α-B (space group R-3m), neutral B vacancy (7-fold site), 48-atom cell
functional: GGA-PBE
calculated largest spacing between adjacent energy levels near the Fermi level: 0.781 eV
calculated gap between the highest occupied and lowest unoccupied levels: 0.000 eV
experimental value: undoped B (phase not stated): band gap 1.55 eV (298 K)

magnesium zinc tungsten oxide (MgZnW₂O₈) (space group P2, No. 3)
functional: r²SCAN
calculated largest spacing between adjacent energy levels near the Fermi level: 3.436 eV
calculated gap between the highest occupied and lowest unoccupied levels: 3.436 eV

zinc-blende cadmium telluride, substitutional chlorine on the tellurium site (Cl_Te), substitution level 1/16
functional: optB86b-vdW
calculated largest spacing between adjacent energy levels near the Fermi level: 0.432 eV
calculated gap between the highest occupied and lowest unoccupied levels: 0.000 eV
experimental value: undoped CdTe (cubic, F-43m): band gap 1.44 eV (direct)

gallium aluminum oxide (Ga₃AlO₆) (space group R3, No. 146), substitutional mercury on the gallium site (Hg_Ga) (site 1 of 3), substitution level 1/12
functional: HSE06
calculated largest spacing between adjacent energy levels near the Fermi level: 3.454 eV
calculated gap between the highest occupied and lowest unoccupied levels: 0.000 eV
net spin magnetisation per cell: 1 μ_B
maximum spin magnetic moment on a single atom: 0.183 μ_B
experimental value: Al0.5Ga1.5O3 (alloy, monoclinic beta, C2/m): band gap 5.15 eV (film, XPS energy loss onset)

indium gallium selenide (InGaSe₂) (space group P-3m1, No. 164), substitutional silicon on the gallium site (Si_Ga), -1.2% (0001) epitaxial strain, dopant fraction 1/8
functional: LDA+U
remark: doubtful
calculated largest spacing between adjacent energy levels near the Fermi level: 0.243 eV

MoSSe (space group P-6m2)
functional: GGA-PBE
calculated largest spacing between adjacent energy levels near the Fermi level: 0.655 eV
calculated gap between the highest occupied and lowest unoccupied levels: 0.655 eV
experimental value: MoSSe (P3m1): optical gap 1.78 eV (film, 1 layer, 0 K, photoluminescence of the neutral exciton)

ScGa2AlO6 (space group R3)
functional: PW91
calculated largest spacing between adjacent energy levels near the Fermi level: 4.200 eV
calculated gap between the highest occupied and lowest unoccupied levels: 4.200 eV

tantalum niobium oxide (TaNbO₅) (space group Pmc2₁, No. 26), substitutional hafnium on the tantalum site (Hf_Ta), substitution level 1/4
functional: HSEsol
calculated largest spacing between adjacent energy levels near the Fermi level: 3.422 eV
calculated gap between the highest occupied and lowest unoccupied levels: 0.000 eV
net spin magnetisation per cell: 0.997 μ_B
maximum spin magnetic moment on a single atom: 0.137 μ_B

Li2TaNbO6 (space group R3), neutral O vacancy (site 1 of 2), 40-atom cell
functional: HSE06@PBE
calculated largest spacing between adjacent energy levels near the Fermi level: 4.115 eV
calculated gap between the highest occupied and lowest unoccupied levels: 1.070 eV

SnSi5C6 (space group P3m1), neutral Si-on-Sn antisite, 48-atom cell
functional: GFN1-xTB (tight binding)
calculated largest spacing between adjacent energy levels near the Fermi level: 1.758 eV
calculated gap between the highest occupied and lowest unoccupied levels: 1.758 eV

SnSi₆C₇ (space group R3m, No. 160)
functional: rev-vdW-DF2
calculated largest spacing between adjacent energy levels near the Fermi level: 0.759 eV
calculated gap between the highest occupied and lowest unoccupied levels: 0.759 eV

Ge3N4 (space group P31c), neutral N interstitial, 28-atom cell
functional: RPBE
calculated largest spacing between adjacent energy levels near the Fermi level: 1.258 eV
calculated gap between the highest occupied and lowest unoccupied levels: 0.000 eV

tungsten molybdenum selenide (W₃MoSe₈) (space group Pmm2, No. 25), substitutional chlorine on the selenium site (Cl_Se) (site 2 of 4), substitution level 1/16
functional: PBE+D3(BJ)
remark: doubtful: the cell's symmetry or starting geometry may have kept it from a lower structure
calculated largest spacing between adjacent energy levels near the Fermi level: 0.668 eV

magnesium zinc oxide (MgZn₃O₄) (space group P3m1, No. 156), neutral interstitial zinc (Znᵢ), cell size N_atoms = 32
functional: HSE06@PBE
calculated largest spacing between adjacent energy levels near the Fermi level: 1.668 eV
calculated gap between the highest occupied and lowest unoccupied levels: 1.002 eV
experimental value: MgZn3O4 (alloy, P63mc): band gap 3.83 eV (film, optical absorption)

magnesium cadmium zinc sulfide (MgCd₂Zn₂S₅) (space group R3m, No. 160), substitutional phosphorus on the sulfur site (P_S) (site 2 of 5), substitution level 1/20
functional: r2SCAN+D3(BJ)
calculated largest spacing between adjacent energy levels near the Fermi level: 1.609 eV
calculated gap between the highest occupied and lowest unoccupied levels: 0.000 eV

barium titanium oxide (Ba₃TiO₅) (space group I4/mcm, No. 140), neutral missing titanium atom (v_Ti), cell size N_atoms = 36
functional: LDA
calculated largest spacing between adjacent energy levels near the Fermi level: 3.006 eV
calculated gap between the highest occupied and lowest unoccupied levels: 0.000 eV

willemite-II silicon nitride, substitutional aluminum on the silicon site (Al_Si), doped with 8.33% aluminum
functional: GGA-PBEsol
calculated largest spacing between adjacent energy levels near the Fermi level: 3.859 eV
calculated gap between the highest occupied and lowest unoccupied levels: 0.000 eV
experimental value: undoped Si3N4 (amorphous): band gap 5.0 eV (stoichiometric)

NaLiTa2O6 (space group R3), neutral He interstitial, 40-atom cell
functional: r²SCAN
calculated largest spacing between adjacent energy levels near the Fermi level: 4.975 eV
calculated gap between the highest occupied and lowest unoccupied levels: 4.975 eV

thortveitite-type indium disilicate, neutral missing silicon atom (v_Si), cell size N_atoms = 33
functional: HSE06@PBE
remark: doubtful
calculated largest spacing between adjacent energy levels near the Fermi level: 1.211 eV
net spin magnetisation per cell: 4 μ_B

β-Li3PO4 (space group Pmn21), Na substituting for Li (site 1 of 2), 1 in 12
functional: PBE0@PBE
calculated largest spacing between adjacent energy levels near the Fermi level: 8.287 eV
calculated gap between the highest occupied and lowest unoccupied levels: 8.287 eV
experimental value: undoped Li3PO4 (γ, Pnma): band gap 8.0 eV (single crystal)

alpha-quartz GeO2 (space group P3121), neutral O vacancy, 27-atom cell
functional: HSE06@PBE
calculated largest spacing between adjacent energy levels near the Fermi level: 4.639 eV
calculated gap between the highest occupied and lowest unoccupied levels: 4.639 eV
experimental value: undoped GeO2 (hexagonal, quartz type, P3121): band gap 6.6 eV

YSc4N5 (space group Immm), neutral N vacancy (site 3 of 3), 30-atom cell
functional: GGA-PBE
calculated largest spacing between adjacent energy levels near the Fermi level: 0.568 eV
calculated gap between the highest occupied and lowest unoccupied levels: 0.000 eV

perovskite KMgF3 (space group Pm-3m), neutral F vacancy, 40-atom cell
functional: HSE06@PBE
calculated largest spacing between adjacent energy levels near the Fermi level: 6.594 eV
calculated gap between the highest occupied and lowest unoccupied levels: 1.808 eV
net spin magnetisation per cell: 1 μ_B
maximum spin magnetic moment on a single atom: 0.038 μ_B

Cd5S3SeTe (space group R3m), I substituting for Te, 1 in 4
functional: r²SCAN
calculated largest spacing between adjacent energy levels near the Fermi level: 0.882 eV
calculated gap between the highest occupied and lowest unoccupied levels: 0.000 eV